DFT results

We ran r2SCAN+rVV10 on triclinic Co2Zr2TaN5 (P1) and found that its formation energy from the elements is -1.15 eV per atom.
We ran r2SCANh on A-type Y2O3 and found that its formation energy from the elements is -3.84 eV per atom. Measurements on Y2O3 (cubic, Ia-3) find a formation enthalpy of -1905 kJ/mol, or -3.949 eV/atom (thermochemical tables).
We ran r²SCAN on Rb8C2I3Br3 (R-3m) and found that its magnetization M is 0.00 μB/atom.
We ran r2SCANh on orthorhombic LiBH4 and found that its calculated E_gap is 8.34 eV.